First-principles data

Compound; Symmetry; System; Theory; Result; expt.
tetragonal ZrSiO4; I41/amd, no. 141; temperature: 300, grain: 20; DFT-r2SCAN; "lattice thermal conductivity in its best direction at 300 K by the Boltzmann equation in r2SCAN 24.16 W/(m K); mean lattice thermal conductivity with one isotope of each element at 300 K by the Boltzmann equation in r2SCAN 21.94 W/(m K); share of the heat-carrying phonons' scattering that is by four-phonon collisions at 300 K by the Boltzmann equation in r2SCAN 3.7 %; free path beyond which half of the heat is carried at 300 K by the Boltzmann equation in r2SCAN 54.3 nm; lattice thermal conductivity along a at 300 K by the Boltzmann equation in r2SCAN 20.19 W/(m K); lattice thermal conductivity along b at 300 K by the Boltzmann equation in r2SCAN 20.19 W/(m K)"; thermal conductivity = 0.0401 W/(cm K) (zircon, single crystal, in the basal plane, 318.7 K, natural crystal with some impurity)
orthorhombic Ti6Nb2CN7; Imm2, no. 44; -; DFT-r2SCAN; net magnetic moment 0.0 μB/atom; -
cubic MnCl2 (210); Fd-3m, no. 227; -; r2SCAN+U+rVV10; surface energy 0.4 J/m2; -
CdAu2SnO4; P2/m; -; r2SCAN+rVV10; theoretical band gap 0.1 eV; -
orthorhombic YAlB4; Cmmm, no. 65; spin-orbit: if heavy; phonons alone in r2SCAN, at 300 K; "phonon-limited resistivity at 300 K 11.01 μΩ cm; mean free path of electrons at 300 K in r2SCAN, with any correction for spin-orbit coupling 23.5 nm"; -
cubic Ta2NbRh; Fm-3m, no. 225; -; revTPSS; volume 16 Å³/atom; -
Bi4Se5S; P21/m; (301) surface; r2SCAN+rVV10; surface energy 0.3 J/m2; -
orthorhombic Rb7NbBi2Sb2; Imma, no. 74; -; r2SCAN+rVV10; "density 3.85 g/cm³; energy above competing phases 117 meV/atom; cohesive energy 2.32 eV/atom"; -
orthorhombic FeSn2SbO8; Cmmm, no. 65; -; r2SCAN+U; formation energy -1.8 eV/atom; -
cubic ZrFe5; F-43m, no. 216; -; DFT-r2SCAN; formation energy -0.1 eV/atom; -
rhombohedral KSc3Te4; R-3m, no. 166; -; DFT-r2SCAN; net magnetic moment 0.0 μB/atom; -
rhombohedral Co3Sn3Ge3IrTe6 (31-42); R-3, no. 148; without spin polarization; DFT-r2SCAN; surface energy 0.9 J/m2; -
triclinic Sn2As5; P-1, no. 2; -; DFT-r2SCAN; formation energy 0.0 eV/atom; -
L11 CoPt; -; -; DFT-r2SCAN; formation energy -0.1 eV/atom; CoPt (P4/mmm): formation enthalpy = -25 kJ/mol, or -0.13 eV/atom (thermochemical compilation)
rutile SnO2; -; -; HSE06, on the structure from r2SCAN, of the electrons alone, at long wavelengths; "refractive index in HSE06 1.979; birefringence in HSE06 0.094"; refractive index = 1.997 (at 589 nm), size of the birefringence = 0.097 (cassiterite (rutile), at 589 nm)
trigonal AgBaHgAlTe4; P31, no. 144; temperature: 300; Boltzmann equation in PET-MAD, on a structure that the potential relaxed and DFT didn't; mean width of the phonons, as a share of their frequency, at 300 K by the Boltzmann equation in a learned potential 15.60 %; -
Fe7Co2; P-3m1; (01-11) surface; DFT-r2SCAN; work function 3.9 eV; -
zinc-blende HgSe (100); -; -; r2SCAN+rVV10; surface energy 0.2 J/m2; -
IrGe; Pnma; -; r2SCAN, from the optical spectrum; plasma energy of the free electrons 5.11 eV; -
tetragonal KPt2Be2; I4/mmm, no. 139; -; DFT-r2SCAN; volume 20 Å³/atom; -
As2O2S; P1; -; r2SCAN+rVV10; "density 3.73 g/cm³; energy above competing phases 11 meV/atom; cohesive energy 3.89 eV/atom"; -
rhombohedral TlInSe2; R-3m, no. 166; -; AMSET without the carriers' screening of phonons (r2SCAN's bands fitted to HSE06's, with spin-orbit coupling); "share of polar phonons in the pure crystal's scattering of electrons at 300 K 99 %; ratio of the best axis's peak power factor with electrons at 300 K by AMSET to the worst axis's at that doping 1.7; peak power factor with electrons at 300 K by AMSET along the best axis 12.4 μW/(cm K²); conductivity with 10¹⁹ electrons per cm³ at 300 K by AMSET 175 S/cm; mobility with 10¹⁹ electrons per cm³ at 300 K by AMSET 109 cm²/(V s)"; -
tetragonal CuCd2AlTe4; I-4, no. 82; -; an optimally tuned hybrid (PBE-based, with a spin-orbit correction); theoretical excess of the least direct gap over the band gap, by the optimally tuned hybrid 0.00 eV; -
cubic TaZn3; Pm-3m, no. 221; -; revTPSS; volume 14 Å³/atom; -
trigonal AlSiCN; P3m1, no. 156; gap: HSE06, wavelength: 193, period: 100, width: 30, height: 150; r2SCAN+U with the gap of HSE06, with independent particles; "film's refractive index n at 193 nm 3.33; film's extinction coefficient k at 193 nm 0.71"; -
cubic NbRhGe; F-43m, no. 216; -; r2SCAN+rVV10; bulk modulus 194 GPa; -
orthorhombic RbLaSiO4; P212121, no. 19; temperature: 300, mass of: Rb, mass: 204.4; Boltzmann equation in PET-MAD, on a structure that the potential relaxed and DFT didn't, with Rb's mass set to 204.4; "mean lattice thermal conductivity at 300 K by the Boltzmann equation in a learned potential, with one element's mass changed 1.99 W/(m K); lattice thermal conductivity in its best direction at 300 K by the Boltzmann equation in a learned potential, with one element's mass changed 2.38 W/(m K); lattice thermal conductivity in its worst direction at 300 K by the Boltzmann equation in a learned potential, with one element's mass changed 1.65 W/(m K); ratio of the best direction's lattice thermal conductivity to the worst's at 300 K by the Boltzmann equation in a learned potential, with one element's mass changed 1.44; mean lattice thermal conductivity with one isotope of each element at 300 K by the Boltzmann equation in a learned potential, with one element's mass changed 2.00 W/(m K); mean width of the phonons, as a share of their frequency, at 300 K by the Boltzmann equation in a learned potential, with one element's mass changed 1.96 %"; -
2H-MoTe2; P63/mmc, no. 194; -; evGW0 from r2SCAN; least direct gap by evGW0 1.32 eV; smallest direct gap = 1.06 eV (roughly, as the A exciton's energy, at an unstated temperature, by spectroscopic ellipsometry, on exfoliated multilayer flakes)
ScSe2; C2/m; (001) surface; DFT-r2SCAN; surface energy 0.4 J/m2; -
MgCoB4; Cmmm; spin-orbit: if heavy; DFT-r2SCAN; "logarithmic mean energy of the phonons that couple 54.0 meV; product of λ and the phonons' mean square energy in r2SCAN, with any correction for spin-orbit coupling 846 meV²"; -
tetragonal KAgSe2 (201); P4/mbm, no. 127; -; r2SCAN+rVV10; surface energy 0.4 J/m2; -
triclinic Hg3FeO6; P-1, no. 2; -; DFT-r2SCAN; formation energy -0.6 eV/atom; -